Q: What does HSE06+D3(BJ) give for Pt4 Se8 Te2 Zr1 in #156?
A: The computed band-gap energy is 0.00 eV.

Q: What does HSE06 give for Mg1 Mn4 Se2 Te3 in #119 (ferromagnetic (100) planes stacked antiferromagnetically)?
A: The computed band-gap energy is 2.55 eV.

Q: What does HSE06 give for HNiSe2 in Pmn21?
A: The computed band-gap energy is 0.00 eV.

Q: What does B3PW91 give for MgZn4STe4 in I-4m2?
A: The computed band-gap energy is 2.60 eV.

Task: estimate the GW (G₀W₀@HSE06) result for rhombohedral antimony tritelluride.
Answer: computed band-gap energy 0.40 eV
When it is measured, the band gap is 0.26 eV (rhombohedral tetradymite-type, 4.2 K, tunnelling spectroscopy).

Q: What does HSE06 give for Co5 Sb5 V4 in #82?
A: The computed band-gap energy is 1.34 eV.

Q: What does TPSSh give for Zn3Al2O6 in R3m?
A: The computed band-gap energy is 2.71 eV.

Q: What does r2SCAN give for Au1 Bi1 Te1 in #15?
A: The computed band-gap energy is 0.21 eV.

Task: estimate the HSE06 result for N2 Ta1 Zr1 in #51 (in the unit cell of TaNbN2).
Answer: computed band-gap energy 0.00 eV

Task: estimate the PBEsol result for UCu2Ge2 in I4/mmm.
Answer: computed band-gap energy 0.00 eV
Measurements on it find a band gap of 0 eV (ThCr2Si2 type, a metal, no gap).

Q: What does vdW-DF-cx give for Fe1 Mn1 Sn1 in #62 (-3.6% biaxial strain parallel to (001))?
A: The computed band-gap energy is 0.00 eV.

Q: What does DD-PBE0 give for C10H6O6 in #15 (at a pressure of 1.5 GPa)?
A: The computed band-gap energy is 4.28 eV.

Q: What does r2SCAN give for Hg1 Mg2 Se2 Te1 in #8?
A: The computed band-gap energy is 1.49 eV.

Q: What does HSE06 give for Ba3CaTe4 in P4/mmm?
A: The computed band-gap energy is 2.24 eV.

Task: estimate the HSE06+D3(BJ) result for Bi6 S2 Te7 in #12 (-4.5% biaxial strain parallel to (100)).
Answer: computed band-gap energy 1.06 eV

Q: What does PBEsol+DMFT give for Al2 Nd1 Ni1 in #63 (-1% [001] uniaxial strain) (remark: 4f levels left out)?
A: The computed band-gap energy is 0.00 eV.